Calculated properties

crystal  symmetry  system  lab value  theory  remark  atomic volume [Å^3/atom]
Sc2YInO6  R3  under biaxial strain of +0.5% in the (0001) plane  -  PET-OMAD-S (machine-learned potential)  -  12.5
BaPbTi2O6  P4mm  -  -  r2SCAN  -  12.7
α-stannous oxide  P4/nmm  -  volume 17.48 Å³/atom (diffraction)  r2SCAN+rVV10  -  17.2
ZrTi2N2O  I4mm  -  -  PBEsol  -  10.3
CoNi3Si4  R3  -1.5% biaxial strain in the (0001) plane  -  PET-OMAD-S (machine-learned potential)  -  10.8
hexagonal Na3Sb  P63/mmc  at 4 GPa  Na3Sb (P63/mmc) at ambient pressure: volume 29.48 Å³/atom (diffraction)  PET-OMAD-S (machine-learned potential)  -  24.9
WSTe  R3m  -  -  PBE+D3(BJ)  -  20.3
Ga2AlSb3  P3m1  -  -  PBEsol  -  28.8
zeta′-Au5Sn  -  under biaxial strain of -1.5% in the (0001) plane  unstrained Au5Sn (R32): volume 17.88 Å³/atom (diffraction)  PBEsol  doubtful: the k-mesh, or the interpolation on it, may be too coarse  17.8
rock-salt SiC  Fm-3m  -  SiC (R3m): volume 10.36 Å³/atom (diffraction)  non-SCC DFTB (tight binding)  -  11.4
cooperite (platinum monosulfide)  -  under biaxial strain of -1% in the (001) plane  unstrained PtS (P42/mmc): volume 18.36 Å³/atom (diffraction)  GFN1-xTB (tight binding)  doubtful: it relaxed to a cell whose proportions differ from the given one's by over 8%  18.5
GeSb4Te4  P-3m1  -  -  LDA  -  29.7
In2GaAlO6  P-6m2  at 6 GPa  -  PBE  -  11.3
InLiO  P4_222  2 GPa  -  PBE  -  16.6
TaNbMo2C2  P3m1  ordered P3m1 structure with 40% unlike-atom pairs  -  PET-OMat-S (machine-learned potential)  -  13.3
Cs2LiInCl6  R-3m  -  volume 28.02 Å³/atom (diffraction)  SevenNet-l3i5 (machine-learned potential)  -  29.8
ordered Sn0.125Si0.375Ge0.5  Amm2  under biaxial strain of -2% in the (010) plane  -  LDA  -  22.1
TiNbGe2  Cmmm  7.5 GPa  -  PBE  -  15.8
Pb4C3Ge  Amm2  under biaxial strain of -3% in the (010) plane  -  PBEsol  -  20.7
strontium titanium oxide  P4mm  -  SrTiO3 (Pm-3m): volume 11.91 Å³/atom (diffraction)  PBE  -  12.3
ordered Ta1.5Nb0.5O5  Pm  under biaxial strain of -2.4% in the (010) plane  -  PBE  -  13.5
SrCaHf2O6  P4/mmm  -  -  r2SCAN  -  13.8
Ca2ZrRuO6  C2/m  -  -  PBE  -  12.5
ordered SnTe0.5Se0.5  Pmc2_1  -  -  vdW-DF-C09  -  29.1
Sn2BiTaO6  Pmm2  -  -  r2SCAN+rVV10  -  16.1
HfW3Mo2N6  P-3m1  under biaxial strain of +2% in the (0001) plane  -  PBEsol  -  10.4
Zn2InGaO5  P6_3/mmc  under biaxial strain of +3% in the (0001) plane  -  PBEsol  -  12.2
Li3Co2NiO6  C2/m  -  -  PET-OMat-S (machine-learned potential)  -  8.4
Nb3Sb  Pm-3n  -1.2% biaxial strain in the (001) plane  unstrained Nb3Sb (Pm-3n): volume 18.24 Å³/atom (diffraction)  AM05  -  17.8
thallium lead triiodide  Pm-3m  -  TlPbI3 (Cmcm): volume 40.81 Å³/atom (diffraction)  r2SCAN  -  49.6
Ga3Al4As7  R3m  ordered R3m structure with 14% unlike-atom pairs  -  PET-OMAD-S+D3(BJ) (machine-learned potential)  -  22.1
SrCu2O3  Cmmm  under biaxial strain of -1% in the (001) plane  -  SevenNet-l3i5 (machine-learned potential)  -  13.4